Simulation summary

orthorhombic Sn2K2O3 (Pnma) by HSE06 → calculated band gap 3.42 eV
ScGa3 (P63/mmc) by r2SCAN → calculated band gap 0.00 eV [measured: ScGa3 (Pm-3m): band gap 0 eV (a metal, no gap)]